Q: What does rev-vdW-DF2 give for NbFeTe$_4$ (Pm) (under biaxial strain of -3% in the (001) plane)?
A: The electronic density of states near the Fermi level (within about 0.4 eV) is 0.709 states/eV per atom and the average in-plane stress (tensile positive) is -4.036 GPa.

Q: What does DFT (LDA) give for VMg$_7$ (I4/mmm) (under biaxial strain of +2.4% in the (110) plane)?
A: The electronic density of states near the Fermi level (within about 0.4 eV) is 0.521 states/eV per atom and the highest spin moment of any atom is 3.347 μ_B.

As measured, unstrained SnMn3N (T1 tetragonal (c/a > 1)) has an ordered moment of 3.5 μB (for Mn, Mn(III) site, approximate, preliminary data, neutron diffraction).
Q: What does DFT-r2SCAN give for SnMn$_3$N (R$\bar{3}$m) (under biaxial strain of +2.4% in the (0001) plane)?
A: The electronic density of states near the Fermi level (within about 0.4 eV) is 0.426 states/eV per atom and the highest spin moment of any atom is 3.030 μ_B.

Task: estimate the DFT-PBEsol result for Ni$_2$Co$_5$SiGe$_3$ (P$\bar{6}$m2) (at 3 gigapascals).
Answer: electronic density of states near the Fermi level (within about 0.4 eV) 0.868 states/eV per atom, spin polarization near E$_F$ -24.09 % and highest spin moment of any atom 0.825 μ_B

Q: What does DFT-PBEsol give for Mo6PbS8 (R-3) (+1.5% biaxial strain in the (0001) plane) (remark: doubtful)?
A: The electronic density of states near the Fermi level (within about 0.4 eV) is 0.492 states/eV per atom.

Task: estimate the vdW-DF result for Sn$_6$S (P$\bar{3}$1c) (under biaxial strain of +0.5% in the (0001) plane).
Answer: electronic density of states near the Fermi level (within about 0.4 eV) 0.505 states/eV per atom

As measured, VNaO2 (C2/m) has an ordered moment of 0.98 μB (powder, for V).
Task: estimate the DFT-PBEsol result for VNaO$_2$ (C2/m).
Answer: electronic density of states near the Fermi level (within about 0.4 eV) 0.548 states/eV per atom and highest spin moment of any atom 1.482 μ_B

Q: What does rSCAN give for ZrHfAl$_4$C$_5$ (R3m)?
A: The electronic density of states near the Fermi level (within about 0.4 eV) is 0.147 states/eV per atom.